Calculated properties

LAK predicts that Ge substituting for P in Al5PAs4 (space group R3m) (1 in 4) (remark: doubtful: the moment doesn't fit the electron count, so bands are partly filled on this k-mesh) has a computed widest gap near the Fermi level of 1.745 eV and a computed gap between filled and empty levels of 0.000 eV.

optB86b-vdW gives a neutral B vacancy in wurtzite boron nitride (simulation box of 48 atoms) a computed widest gap near the Fermi level of 4.591 eV and a computed gap between filled and empty levels of 0.424 eV. As measured, undoped BN (hexagonal, P63/mmc) has a band gap of 5.97 eV (single crystal).

HSE06@PBE predicts that BaLi<sub>2</sub>GeS<sub>4</sub> (space group I-42m) has a computed widest gap near the Fermi level of 3.205 eV and a computed gap between filled and empty levels of 3.205 eV. Experiment gives BaLi2GeS4 (I-42m) a band gap of 3.66 eV (powder).

r2SCANh predicts that Na<sub>2</sub>Li<sub>2</sub>TeSe (space group R3m) has a computed widest gap near the Fermi level of 3.279 eV and a computed gap between filled and empty levels of 3.279 eV.

LDA gives a neutral Se vacancy (site 5 of 7) in W<sub>3</sub>MoSSe<sub>7</sub> (space group P3m1) (simulation box of 36 atoms) (remark: doubtful) a computed widest gap near the Fermi level of 0.246 eV.

PBEsol+D3(BJ) predicts that a neutral Mg vacancy in MgSiO3 (space group R3c) (40-atom cell) has a computed widest gap near the Fermi level of 5.131 eV and a computed gap between filled and empty levels of 0.000 eV. In experiments on undoped MgSiO3 (enstatite, Pbca), the band gap is 8.8 eV (300 K, normal-incidence specular reflectance).

PBEsol gives a P-for-N substitution (next to 4 Ga) in InGa<sub>4</sub>N<sub>5</sub> (space group I-4) (site fraction 1/15) (remark: doubtful: the cell isn't fully relaxed) a computed widest gap near the Fermi level of 0.871 eV and a computed gap between filled and empty levels of 0.871 eV. Measurements on InGa4N5 (alloy, P63mc) find a band gap of 2.66 eV (film, 45 nm, band-edge photoluminescence peak).

HSE06 gives an Al-for-Si substitution in Mg<sub>2</sub>SnSiO<sub>6</sub> (space group R3) (site fraction 1/4) a computed widest gap near the Fermi level of 5.129 eV, a computed gap between filled and empty levels of 0.000 eV, a net spin moment of the cell of 1 μB and a largest spin moment on one atom of 0.071 μB.

optB86b-vdW predicts that Cu substituting for Ca in cotunnite-type CaH2 (space group Pnma) (1 in 8) (remark: doubtful: the moment doesn't fit the electron count, so bands are partly filled on this k-mesh) has a computed widest gap near the Fermi level of 1.301 eV and a computed gap between filled and empty levels of 0.000 eV.

HSEsol gives ZrTiSn<sub>2</sub>S<sub>8</sub> (space group P3m1) a computed widest gap near the Fermi level of 1.078 eV and a computed gap between filled and empty levels of 1.078 eV.

HSE06@PBE predicts that a neutral O vacancy (site 2 of 4) in HfZrO4 (space group Pc) (24-atom cell) has a computed widest gap near the Fermi level of 3.179 eV and a computed gap between filled and empty levels of 2.163 eV.

HSE06 gives rubidium hexaiodoplatinate (space group Fm-3m) a computed widest gap near the Fermi level of 1.287 eV and a computed gap between filled and empty levels of 1.287 eV. When Rb2PtI6 (Fm-3m) is measured, the optical gap is 1.33 eV (powder).

HSE06 predicts that GaAl<sub>3</sub>O<sub>6</sub> (space group R3) has a computed widest gap near the Fermi level of 6.728 eV and a computed gap between filled and empty levels of 6.728 eV. Experiment gives GaAl3O6 (alloy, R-3c) a band gap of 7.88 eV (film, XPS energy-loss onset).

RPBE gives a N-for-C substitution in beta-silicon carbide (site fraction 1/16) a computed widest gap near the Fermi level of 1.229 eV and a computed gap between filled and empty levels of 0.000 eV. Experimentally, undoped SiC (3C, F-43m) has a band gap of 2.2 eV (298 K).

PBE+D3(BJ) predicts that WMoS2Se2 (space group P-6m2) has a computed widest gap near the Fermi level of 0.569 eV and a computed gap between filled and empty levels of 0.569 eV. In the lab, WMoS2Se2 (alloy, P63/mmc) shows an optical gap of 1.74 eV (nanostructure, UV-Vis absorbance).

HSE06@PBE predicts that a P-for-O substitution (site 1 of 2) in SnSiO<sub>4</sub> (space group C222<sub>1</sub>) (6.25% P doping) has a computed widest gap near the Fermi level of 2.478 eV, a computed gap between filled and empty levels of 2.478 eV, a net spin moment of the cell of 1 μB and a largest spin moment on one atom of 0.315 μB.

PBEsol predicts that MgCdZn<sub>2</sub>O<sub>4</sub> (space group P3m1) has a computed widest gap near the Fermi level of 0.454 eV and a computed gap between filled and empty levels of 0.454 eV.

PBE0@PBE gives In<sub>2</sub>AlPAs<sub>2</sub> (space group Cm) a computed widest gap near the Fermi level of 2.040 eV and a computed gap between filled and empty levels of 2.040 eV.

PBE+D3(BJ) gives a neutral Te-on-Zn antisite (site 2 of 2) in MgZnTe2 (space group R3m) (32-atom cell) a computed widest gap near the Fermi level of 0.568 eV and a computed gap between filled and empty levels of 0.568 eV.

HSE06@PBE gives a neutral O interstitial in YCdInO4 (space group R3m) (28-atom cell) a computed widest gap near the Fermi level of 2.473 eV and a computed gap between filled and empty levels of 2.473 eV.

HSE06@PBE gives HfZrS3Se (space group P3m1) a computed widest gap near the Fermi level of 1.411 eV and a computed gap between filled and empty levels of 1.411 eV.

HSE06@PBE gives InGa<sub>2</sub>N<sub>3</sub> (space group R3) a computed widest gap near the Fermi level of 1.768 eV and a computed gap between filled and empty levels of 1.768 eV.

PBE+U gives titanium dioxide-II (space group Pbcn) a computed widest gap near the Fermi level of 2.985 eV and a computed gap between filled and empty levels of 2.985 eV. Measurements on TiO2 (Pbcn) find an optical gap of 3.18 eV (nanostructure, roughly, taken as an indirect gap, at an unstated temperature, by EELS and diffuse reflectance, on a nanocrystalline powder).

MS2 predicts that MgZn<sub>2</sub>O<sub>3</sub> (space group R3) has a computed widest gap near the Fermi level of 1.543 eV and a computed gap between filled and empty levels of 1.543 eV. Measurements on MgZn2O3 (alloy, P63mc) find a band gap of 3.99 eV (film, optical transmission).